KFe2S3 (potassium iron sulfide) [Cmcm, no. 63] by DFT (PBEsol) (remark: doubtful) → lattice constant a 8.526 Å, lattice constant b 10.70 Å, lattice constant c 5.086 Å; vs measured: a = 9.047, b = 11.005, c = 5.422 Å (powder, on the paper's own axes)
PaCl5 (protactinium chloride) [C2/c, no. 15], Hf at the Pa position, 25% Hf by rVV10 → lattice constant a 7.735 Å, lattice constant b 11.10 Å, lattice constant c 8.400 Å, mean distance from the doped site to its 7 nearest neighbours 2.559 Å, change in volume per atom -2.849 %
stishovite (SiO2) [P4_2/mnm, no. 136] by r2SCAN meta-GGA → lattice constant a 4.183 Å, lattice constant c 2.673 Å, density 4.266 g/cm³, mean distance to the nearest neighbour 1.762 Å, mean distance from Si to its 6 nearest neighbours 1.778 Å; vs measured: a = 4.18, c = 2.66 Å (stishovite, 298 K), density = 4.3 g/cm³ (stishovite)
Bi2Sb4Te9, 2D sheet by r2SCAN meta-GGA → lattice constant a 4.326 Å, lattice constant b 22.52 Å, mean distance to the nearest neighbour 3.045 Å, height between the outermost atoms 7.476 Å, mean distance from Te to its 3 nearest neighbours 3.077 Å
ordered Sn0.125Si0.875C [F-43m, no. 216], As at the C position (next to 4 Si), 12.5% As by r2SCAN meta-GGA → lattice constant a 9.158 Å, mean distance from the doped site to its 4 nearest neighbours 2.262 Å, change in volume per atom 9.238 %
Al4Ga2TeSe5, 2D sheet by DFT (PBEsol) → lattice constant a 3.797 Å, lattice constant b 10.01 Å, mean distance to the nearest neighbour 2.471 Å, height between the outermost atoms 5.128 Å, mean distance from Al to its 4 nearest neighbours 2.508 Å
K2PdBr4 (potassium palladium bromide) [P4/mmm, no. 123], Cl at the Br position, 1 in 16 by DFT (PBE) → lattice constant a 7.519 Å, lattice constant c 4.418 Å, mean distance from the doped site to its nearest neighbour 2.345 Å, change in volume per atom -0.861 %
W2MoSi6 (tungsten molybdenum silicide), (001) slab, about 10 Å thick ({100} on the underlying tetragonal axes) by DFT (PBE) → lattice constant a 3.225 Å, lattice constant b 7.868 Å, mean distance to the nearest neighbour 2.573 Å, height between the outermost atoms 7.996 Å